Calculated properties

Sb2Se2Te [R-3m], -1% axial strain in the [0001] direction; HSE06+D3; lattice parameter along the a axis: 4.095 Å; cell parameter along the c axis: 29.40 Å; crystal density: 6.172 g cm⁻³; average nearest-neighbor distance: 2.857 Å; minimum first-shell coordination distance d_min of Te: 3.124 Å; longest Te–X distance (X = first-shell neighbor): 3.124 Å [experiment: unstrained Sb2Se2Te (tetradymite type, R-3m): a = 4.105 Å]
Co5Pt4Ni [Pmmm]; DFT (PBEsol); lattice parameter along the a axis: 2.630 Å; b-axis length: 3.626 Å; cell parameter along the c axis: 13.06 Å; crystal density: 15.12 g cm⁻³; average nearest-neighbor distance: 2.523 Å
NbSn2S3Se3 [R3], P = 6 GPa; r²SCAN+rVV10; lattice parameter along the a axis: 6.380 Å; cell parameter along the c axis: 16.47 Å; crystal density: 5.690 g cm⁻³; average nearest-neighbor distance: 2.510 Å; minimum first-shell coordination distance d_min of Nb: 2.361 Å; longest Nb–X distance (X = first-shell neighbor): 2.361 Å
LaAg2AlPb [P4/mmm]; r2SCAN meta-GGA; lattice parameter along the a axis: 4.516 Å; cell parameter along the c axis: 11.74 Å; crystal density: 8.171 g cm⁻³; average nearest-neighbor distance: 2.834 Å
SiO2 [P21/c], -2% biaxial strain in the (001) plane; DFT (PBEsol); lattice parameter along the a axis: 13.69 Å; b-axis length: 4.931 Å; crystal density: 2.100 g cm⁻³; average nearest-neighbor distance: 1.614 Å; minimum first-shell coordination distance d_min of Si: 1.605 Å; longest Si–X distance (X = first-shell neighbor): 1.626 Å [experiment: unstrained SiO2 (hexagonal quartz-like): density 2.65 g/cm³]
Au9CuAg2 [Cmmm], P = 16 GPa; r2SCAN meta-GGA (remark: doubtful); lattice parameter along the a axis: 3.918 Å; longest Cu–X distance (X = first-shell neighbor): 2.777 Å
ScNbMnFe [P42/mmc], +4.5% biaxial strain in the (001) plane; DFT (PBEsol); lattice parameter along the a axis: 4.507 Å; cell parameter along the c axis: 5.902 Å; crystal density: 6.889 g cm⁻³; average nearest-neighbor distance: 2.693 Å; minimum first-shell coordination distance d_min of Mn: 2.693 Å; longest Mn–X distance (X = first-shell neighbor): 2.693 Å
CaMgHg2Zn3S7 [Cm]; HSE06 hybrid DFT; lattice parameter along the a axis: 29.27 Å; b-axis length: 4.028 Å; cell parameter along the c axis: 5.649 Å; crystal density: 4.502 g cm⁻³; average nearest-neighbor distance: 2.410 Å; β angle of the conventional unit cell: 101.0 deg
BiAs2InSe2Te4 [Pm], (001) in-plane biaxial strain of +3%; r²SCAN+rVV10; lattice parameter along the a axis: 7.560 Å; b-axis length: 4.216 Å; cell parameter along the c axis: 19.12 Å; crystal density: 6.318 g cm⁻³; average nearest-neighbor distance: 2.791 Å; minimum first-shell coordination distance d_min of Bi: 2.960 Å
TaNbW2Ru4Co8 [I4mm]; r2SCAN meta-GGA; lattice parameter along the a axis: 5.224 Å; cell parameter along the c axis: 14.66 Å; crystal density: 12.60 g cm⁻³; average nearest-neighbor distance: 2.549 Å
PtSbS [P213], at 6 GPa; r2SCAN meta-GGA; lattice parameter along the a axis: 6.143 Å; crystal density: 9.995 g cm⁻³; average nearest-neighbor distance: 2.513 Å; minimum first-shell coordination distance d_min of Sb: 2.511 Å; longest Sb–X distance (X = first-shell neighbor): 2.610 Å; volume change: -4.691 % [experiment: PtSbS (ullmannite-type cubic, P213) at ambient pressure: a = 6.174 Å (300 K, powder X-ray diffraction)]
In3Al2P3As2 [R3m]; r2SCAN meta-GGA; lattice parameter along the a axis: 4.106 Å; cell parameter along the c axis: 50.46 Å; crystal density: 4.335 g cm⁻³; average nearest-neighbor distance: 2.483 Å
Nb2MnSe4 [C2/m], magnetic ordering: ferromagnetic; DFT (PBEsol); lattice parameter along the a axis: 13.64 Å; b-axis length: 3.481 Å; cell parameter along the c axis: 6.279 Å; crystal density: 6.915 g cm⁻³; average nearest-neighbor distance: 2.560 Å; β angle of the conventional unit cell: 116.3 deg
Mg2Hg2Zn3CdS8 [Pm]; r2SCAN meta-GGA; lattice parameter along the a axis: 6.922 Å; b-axis length: 3.983 Å; cell parameter along the c axis: 13.30 Å; crystal density: 4.666 g cm⁻³; average nearest-neighbor distance: 2.401 Å; β angle of the conventional unit cell: 100.1 deg
CdSr2O3 [Immm]; HSE06 hybrid DFT; lattice parameter along the a axis: 3.529 Å; b-axis length: 5.053 Å; cell parameter along the c axis: 10.51 Å; crystal density: 5.946 g cm⁻³; average nearest-neighbor distance: 2.440 Å
CuSe2F [C2221]; DFT (PBEsol) (remark: doubtful); lattice parameter along the a axis: 6.543 Å